First-principles data

CsTa3O6(SeO3)2 (P-3m1)
functional: r2SCANh
lattice parameter along the a axis: 5.537 angstrom
unit cell dimension c: 10.648 angstrom
experimental value: a = 5.515, c = 10.571 Å (293 K, diffraction)

monoclinic Ta2K3AsS11 (Cc)
functional: PBE+D3
lattice parameter along the a axis: 14.287 angstrom
b lattice parameter: 12.328 angstrom
unit cell dimension c: 9.377 angstrom
β: 100.03 °

tetragonal In5CoCe (P4/mmm)
functional: DFT (r2SCAN)
lattice parameter along the a axis: 4.635 angstrom
unit cell dimension c: 7.492 angstrom
experimental value: a = 4.62, c = 7.56 Å (powder X-ray diffraction)

vacancy-ordered layered perovskite Bi2Cs3Br9
functional: rVV10
lattice parameter along the a axis: 7.927 angstrom
unit cell dimension c: 9.870 angstrom
experimental value: a = 7.985 Å (layered vacancy-ordered triple perovskite, powder XRD)

monoclinic Na2Zn3Se4O12 (C2/c)
functional: AM05
lattice parameter along the a axis: 12.618 angstrom
b lattice parameter: 6.704 angstrom
unit cell dimension c: 14.803 angstrom
β: 89.83 °

tetragonal ordered Ba0.9Sr0.1TiO3 (P4)
functional: hybrid DFT (HSE06)
lattice parameter along the a axis: 8.822 angstrom
unit cell dimension c: 8.221 angstrom

tetragonal ThOS (P4/nmm)
functional: vdW-DF-cx
lattice parameter along the a axis: 3.948 angstrom
unit cell dimension c: 6.727 angstrom
experimental value: a = 3.95, c = 6.74 Å

CdI2-type NiTe2
functional: rVV10
lattice parameter along the a axis: 3.935 angstrom
unit cell dimension c: 5.407 angstrom
experimental value: a = 3.86, c = 5.3 Å (CdI2 type (C6))